Computed values

## orthorhombic PbBiO2Br (space group Cmcm)
DFT-HSE06 results
computed band gap: 2.87 eV
measured: PbBiO2Br (alloy, I4/mmm): band gap 2.47 eV (optical absorption edge)

## rhombohedral Ca2PdIn (space group R3m)
r²SCAN+rVV10 results
computed band gap: 0.00 eV

## orthorhombic Sr3Mg2Zn9 (space group Immm)
DFT-r2SCAN results
computed band gap: 0.00 eV

## monoclinic K2Ca2WO6 (space group C2/m)
DFT-HSE06 results
computed band gap: 4.94 eV

## monoclinic SrCePuN3 (space group P2_1/m)
DFT-HSE06 results
computed band gap: 0.92 eV

## orthorhombic MnTiSb2O8 (space group Cmmm)
DFT-HSE06 results
computed band gap: 1.68 eV

## monoclinic Ca2MgSnCl8 (space group P2/m)
DFT-HSE06 results
computed band gap: 4.08 eV

## La2O2(CO3) (space group Cmcm)
DFT-HSE06 results
computed band gap: 5.46 eV

## rhombohedral Y8PdTe4Se3 (space group R-3m)
DFT-HSE06 results
computed band gap: 0.00 eV

## NaRhF5 (space group C2/c)
DFT-HSE06 results
computed band gap: 2.53 eV

## monoclinic Na2CeCu2Te4 (space group C2/m)
DFT-HSE06 results
computed band gap: 0.00 eV

## triclinic K2UCl6 (space group P-1)
DFT-HSE06 results
computed band gap: 3.24 eV

## Cs2CuAmCl6 (space group Fm-3m)
r²SCAN+rVV10 results
computed band gap: 0.00 eV

## tetragonal Nb2Co2GaSb (space group I-42d)
DFT-HSE06 results
computed band gap: 1.26 eV

## tetragonal Rb3Li2GaMo4O16 (space group I-42d)
DFT-HSE06 results
computed band gap: 5.64 eV

## monoclinic Tl4SnS4 (space group P2_1/c)
DFT-HSE06 results
computed band gap: 2.14 eV
measured: band gap 2.0 eV

## triclinic C10H10Cl3MnN2O (space group P-1)
DFT-HSE06 results
computed band gap: 2.57 eV

## monoclinic Y8RhGa2 (space group C2/m)
DFT-r2SCAN results
computed band gap: 0.00 eV

## tetragonal La2MgCo5B2 (space group P4/mbm)
DFT-r2SCAN results
computed band gap: 0.00 eV

## monoclinic Bi3O4F (space group P2/c)
GW (G₀W₀@r²SCAN) results
computed band gap: 3.86 eV

## Np2AsH2Se (space group P-3m1)
DFT-r2SCAN results
computed band gap: 0.00 eV

## monoclinic Sr2Ag3US6 (space group C2/m)
DFT-HSE06 results
computed band gap: 1.93 eV

## triclinic GaPTeS3 (space group P1)
DFT-HSE06 results
computed band gap: 2.18 eV

## Rb2Au2NpTe4 (space group C2/m)
DFT-HSE06 results
computed band gap: 0.00 eV

## tetragonal Fr2GeCl4 (space group I4/mmm)
DFT-HSE06 results
computed band gap: 2.20 eV

## K2NbCl6 (space group P4/mnc)
DFT-HSE06 results
computed band gap: 1.40 eV

## monoclinic Cu6Zn3Ga2 (space group C2/m)
DFT-r2SCAN results
computed band gap: 0.00 eV

## triclinic ordered GeSe0.875S0.125 (space group P-1)
GW (G₀W₀@r²SCAN) results
computed band gap: 1.60 eV

## Cs2CaNb2O7 (space group I4/mmm)
DFT-HSE06 results
computed band gap: 2.89 eV

## monoclinic Ag6V2O5(AsO4)2 (space group C2/c)
DFT-HSE06 results
computed band gap: 2.65 eV

## monoclinic KPu(PO4)2 (space group C2/m)
DFT-HSE06 results
computed band gap: 2.14 eV

## monoclinic Eu(OH)2I (space group P2_1/m)
DFT-HSE06 results
computed band gap: 0.00 eV